First-principles data

[r²SCAN] ZnIrF7 (space group Imma): formation energy = -1.96 eV per atom
[PBEsol+DMFT at 600 K, paramagnetic] CsCrF3 (space group P3121), double counting: following, kelvin: 600: paramagnet's largest lasting local moment along one axis by DMFT = 3.9 μB, largest instantaneous local moment along one axis by DMFT = 3.95 μB
[r2SCAN+rVV10] 1T-VSeS (space group P3m1) (remark: the magnetic order is undecided): magnetic moment = 0.35 μB per atom
[r²SCAN] PdB (space group P63/mmc): volume = 10.8 Å³ per atom
[HSE] TlPaF6 (space group R-3m): volume = 20.9 Å³ per atom
[r2SCAN+U] Ni2MnBr6 (space group P-31m): computed least direct gap = 2.52 eV
[GGA-PBE] Mo3As2O12 (space group P31m): magnetic moment = 0.00 μB per atom
[r2SCAN+D4] AlOBr (space group P21/c): formation energy = -2.38 eV per atom
[GGA-PBE] Lu2Ni3Si5 (space group Ibam): magnetic moment = 0.00 μB per atom
[r2SCAN+U] LiNiVO4 (space group P4122): oxidation limit against Li = 4.00 V, reduction limit against Li = 2.59 V, capacity for Li of the first step of oxidation = 148 mAh/g, capacity for Li of the first step of reduction = 106 mAh/g
[r²SCAN] PtSbAs (space group P213): volume = 20.4 Å³ per atom
[r²SCAN] NaTaSe2 (space group P63/mmc): computed least direct gap = 1.43 eV
[r2SCAN+rVV10] VTcBr6 (space group R3): magnetic moment = 0.00 μB per atom
[r2SCAN+D4] CuF2 (space group Pna21): largest atomic moment = 0.74 μB, magnetisation = 0.00 T, lead of parallel spins over the best other order = -24 meV per magnetic atom; vs expt.: CuF2 (P21/c): ordered moment 0.75 μB (for Cu, at 1.9 K, by neutron diffraction, on a powder)
[r²SCAN] Na7Co4O12 (space group C2): volume = 10.1 Å³ per atom
[r2SCAN+rVV10] BiPtI (space group P42/mmc): magnetic moment = 0.00 μB per atom